First-principles data

K4CdP2 [R-3m] | PBE | density 2.127 g/cm³ | mean distance to the nearest neighbour 2.937 Å | lattice constant a 5.723 Å | lattice constant c 27.31 Å | mean distance from the Cd site to its 2 nearest neighbours 2.422 Å; vs measured: a = 5.681 Å (single crystal, single-crystal X-ray diffraction)
NaZnP [#129] | PBEsol | density 3.605 g/cm³ | mean distance to the nearest neighbour 2.637 Å | lattice constant a 4.006 Å | lattice constant c 6.852 Å | mean distance from the P site to its 4 nearest neighbours 2.474 Å; vs measured: a = 4.066 Å
BiVSe4 [#65] | PBEsol | density 6.182 g/cm³ | mean distance to the nearest neighbour 2.512 Å | lattice constant a 8.736 Å | lattice constant b 8.848 Å | lattice constant c 4.002 Å | mean distance from the V site to its 6 nearest neighbours 2.468 Å
Janus PtSSe [#156] | PBE+D3(BJ) | density 9.219 g/cm³ | mean distance to the nearest neighbour 2.450 Å | lattice constant a 3.678 Å | lattice constant c 4.707 Å | mean distance from the Pt site to its 6 nearest neighbours 2.462 Å
La2PtO4 [I4/mmm] | PBEsol | density 8.715 g/cm³ | mean distance to the nearest neighbour 2.216 Å | lattice constant a 4.033 Å | lattice constant c 12.58 Å | mean distance from the Pt site to its 4 nearest neighbours 2.016 Å
Co2NI [#156] | PBEsol (remark: doubtful) | density 7.325 g/cm³ | mean distance to the nearest neighbour 2.004 Å | lattice constant c 6.287 Å | mean distance from the I site to its 4 nearest neighbours 2.649 Å
tantalum monophosphide [#187] | PBE | density 11.05 g/cm³ | mean distance to the nearest neighbour 2.541 Å | lattice constant a 3.320 Å | lattice constant c 3.337 Å | mean distance from the P site to its 6 nearest neighbours 2.541 Å; vs measured: TaP (NbAs type, I41md): density 10.9 g/cm³
Hf2ZrMoN4 [#187], P-6m2 ordering, 0% unlike pairs | PBEsol | density 10.92 g/cm³ | mean distance to the nearest neighbour 2.241 Å | lattice constant a 3.055 Å | lattice constant c 22.58 Å
MnFe3 [Pm-3m], +1.5% biaxial strain in the (001) plane | PBEsol (remark: doubtful) | density 9.153 g/cm³ | mean distance to the nearest neighbour 2.413 Å | shortest distance from Mn to its first shell of neighbours 2.413 Å | longest distance from Mn to its first shell of neighbours 2.452 Å | strain normal to the (001) plane -1.696 %
zinc gallium sulfide [#1] | PBEsol | density 3.842 g/cm³ | lattice constant a 6.434 Å | lattice constant b 6.434 Å | lattice constant c 7.395 Å; vs measured: ZnGa2S4 (phase not stated): density 3.75 g/cm³ (direct experimental density, not x-ray)
ZrMoSe3Te [#156] | r²SCAN+rVV10 | density 6.327 g/cm³ | mean distance to the nearest neighbour 2.653 Å | lattice constant a 3.522 Å | lattice constant c 13.48 Å | mean distance from the Zr site to its 6 nearest neighbours 2.768 Å
CuBrCl [Imm2] | rev-vdW-DF2 | density 3.841 g/cm³ | mean distance to the nearest neighbour 2.311 Å | lattice constant a 3.363 Å | lattice constant b 3.866 Å | lattice constant c 11.89 Å | mean distance from the Cu site to its 4 nearest neighbours 2.333 Å
Si2GeP4 [#11] | PBEsol | density 2.748 g/cm³ | mean distance to the nearest neighbour 2.259 Å | lattice constant a 9.639 Å | lattice constant b 3.702 Å | lattice constant c 9.822 Å | β of the conventional cell 119.4 °
Sc2InBN4 [#10] | PBEsol | density 4.454 g/cm³ | mean distance to the nearest neighbour 1.758 Å | lattice constant a 5.358 Å | lattice constant b 3.357 Å | lattice constant c 5.655 Å | β of the conventional cell 95.48 °
Sc3AlN [Pm-3m] | PBEsol | density 3.486 g/cm³ | mean distance to the nearest neighbour 2.369 Å | lattice constant a 4.376 Å | mean distance from the Al site to its 12 nearest neighbours 3.094 Å; vs measured: a = 4.4 Å (cubic)
cubic zinc monoselenide, (001) plane strained biaxially by -3% | PBEsol | density 5.515 g/cm³ | mean distance to the nearest neighbour 2.419 Å | shortest distance from Zn to its first shell of neighbours 2.419 Å | longest distance from Zn to its first shell of neighbours 2.419 Å | strain normal to the (001) plane 3.542 %; vs measured: unstrained ZnSe (stilleite, cubic, F-43m): density 5.263 g/cm³ (298 K, X-ray cell volume)